Calculated properties

YAB (YAl3B4O12) in R32, #155
functional: r2SCAN0, Reuss's bound, as under hydrostatic pressure
bulk modulus: 206 GPa

corundum-type V2O3
functional: r2SCAN+rVV10
cohesive energy: 6.39 eV per atom
experimental value: cohesive energy = 6.21 eV per atom (heats of formation)

cubic CdTe
functional: HSEsol
lattice constant a: 6.477 Å
experimental value: a = 6.477 Å (sphalerite, 298 K)

cristobalite-like BPO4
functional: revPBE
electronic permittivity: 2.57
experimental value: electronic permittivity = 2.7 (tetragonal I-4, single crystal, in the basal plane, 300 K, FTIR reflectivity)

SnHf2C MAX phase
functional: vdW-DF3-opt2
elastic constant C33: 258 GPa
elastic constant C44: 102 GPa
elastic constant C66: 91.3 GPa

CrBr3 in R-3
functional: revTPSS
remark: it relaxed far from the starting structure
computed least direct gap: 1.91 eV
experimental value: optical gap = 1.48 eV (1.6 K, photoluminescence)

rock-salt NaI
functional: r2SCAN+rVV10
lattice constant a: 6.397 Å
experimental value: a = 6.47 Å (fcc, 298 K)

iridarsenite (IrAs2)
functional: r2SCAN, corrected for spin-orbit coupling
energy of formation: -0.55 eV per atom

green phase CuEr2BaO5
functional: r2SCANh
lattice constant a: 12.030 Å
lattice constant b: 5.604 Å
lattice constant c: 7.064 Å
experimental value: a = 12.142, b = 5.646, c = 7.107 Å (diffraction, on the paper's own axes)

A15 Nb3Ge
functional: DFT (LDA)
energy of formation: -0.33 eV per atom

tetragonal VCeO4 in I4_1/amd, #141
functional: r2SCANh
isotropic shear modulus: 39.3 GPa
isotropic Young's modulus: 106 GPa
isotropic Poisson's ratio: 0.353
elastic constant C11: 211 GPa
elastic constant C12: 37.9 GPa
elastic constant C13: 78.7 GPa

szomolnokite (FeSO4·H2O)
functional: RPBE
bulk modulus: 38 GPa
experimental value: bulk modulus = 45.2 GPa (high-pressure XRD)

rock-salt TaC in Fm-3m
functional: vdW-DF3-opt2
lattice constant a: 4.459 Å
experimental value: a = 4.454 Å (cubic)

Tl2TeI6 in P2_1/c, #14
functional: HSE06+D3
computed least direct gap: 2.18 eV
experimental value: optical gap = 1.47 eV (optical)

zinc-blende GaAs in F-43m, #216, using the r²SCAN-relaxed structure
functional: DD-r2SCANH with spin-orbit coupling
computed band gap: 1.26 eV
experimental value: band gap = 1.42 eV (zincblende, 300 K, spectroscopic ellipsometry)

ZnAs in Pbca
functional: vdW-DF-cx
lattice constant a: 5.661 Å
lattice constant b: 7.224 Å
lattice constant c: 7.512 Å
experimental value: a = 5.661, b = 7.277, c = 7.56 Å (100 K, diffraction, on the paper's own axes)

marcasite-type RuP2 in Pnnm, #58, using the r²SCAN-relaxed structure
functional: G0W0@r2SCAN, plus r2SCAN's shift by spin-orbit coupling
computed band gap: 0.96 eV
experimental value: optical gap = 0.8 eV (single crystal, 298 K, contains 0.85 wt% Sn from flux, optical absorption edge)

orthorhombic PbBr2
functional: DFT-PBEsol
computed band gap: 3.03 eV
experimental value: band gap = 4.23 eV (from exciton spectrum)

olivine-type Cd2GeO4
functional: BEEF-vdW
lattice constant a: 11.420 Å
lattice constant b: 6.721 Å
lattice constant c: 5.305 Å
experimental value: a = 11.12, b = 6.57, c = 5.19 Å (diffraction, on the paper's own axes)

Au2LaGe2 in I4/mmm, #139
functional: BEEF-vdW
longitudinal speed of sound: 3.42 km/s
transverse speed of sound: 1.73 km/s
Debye temperature: 205 K

K2B4O7 in P-1, #2
functional: DFT-PBE
energy of formation: -2.39 eV per atom
experimental value: K2B4O7 (phase not stated): formation enthalpy = -796.9 kcal/mol (polycrystal, 298 K, solution calorimetry)

tetragonal CsO2
functional: vdW-DF3-opt2
volume: 22.5 Å³ per atom
experimental value: volume = 24.55 Å³/atom (diffraction)

GaPd2 in Pnma, #62
functional: B3LYP
volume: 15.6 Å³ per atom
experimental value: volume = 14.43 Å³/atom (295 K, diffraction)

rock-salt EuTe
functional: DFT (r2SCAN)
remark: the same as without the splitting, since it is a metal in r²SCAN
highest phonon at Γ with LO-TO splitting: 110 cm⁻¹
experimental value: EuTe (phase not stated): zone-centre LO phonon = 145 cm⁻¹ (1.8 K, resonant Raman scattering)